Calculated properties

r²SCAN predicts that GaN₃ScY in C2/m (lattice fixed to that of YScAlN₃) has a mh* (harmonic average over directions) of 0.470 m_e.

rev-vdW-DF2 gives Lu₄O₁₂Ti₃ in R3̄ (at a pressure of 16 GPa) a mh* (harmonic average over directions) of 0.914 m_e.

PBEsol gives Al₃N₆Sc₂Y in C2/m a mh* (harmonic average over directions) of 0.272 m_e.

PBEsol gives YAlO₃ (yttrium orthoaluminate) in C2/m (remark: doubtful) a mh* (harmonic average over directions) of 1.348 m_e.

r²SCAN predicts that cubic magnesium germanide (at a pressure of 1 GPa) has a mh* (harmonic average over directions) of 0.207 m_e and a melting point of 1486 K. When Mg2Ge (Fm-3m) at ambient pressure is measured, the hole mass is 0.31 m_e (quoted in a review). When Mg2Ge (cubic, Fm-3m) at ambient pressure is measured, the melting point is 1115 °C, or 1388 K.

r²SCAN predicts that MgGeO₃ (magnesium metagermanate) in P4mm (at a pressure of 1 GPa) (remark: doubtful) has a mh* (harmonic average over directions) of 1.164 m_e.

PBE gives Fe₂O₆PbZr in R3 (remark: doubtful) a mh* (harmonic average over directions) of 1.789 m_e.

PBEsol predicts that Al₂GaP₃ in C222 (biaxially strained by -3% in the (010) plane, cell otherwise fixed) has a mh* (harmonic average over directions) of 0.306 m_e, a strain energy of 24.11 meV per atom and an average in-plane normal stress (+ tensile, − compressive) of -6.621 GPa.

PBE predicts that C₂N₂SrTe₂ in C2/c (remark: doubtful) has a mh* (harmonic average over directions) of 1.240 m_e.

PBEsol gives SiO₂ (silica) in Ima2 (remark: doubtful) a mh* (harmonic average over directions) of 4.342 m_e.

PBE predicts that F₂HIn in P4/mmm has a mh* (harmonic average over directions) of 0.599 m_e.

PBE gives Al₂AsGa₂Sb₃ in Cm (remark: doubtful: the gap is so narrow that the bands may be inverted) a mh* (harmonic average over directions) of 0.068 m_e.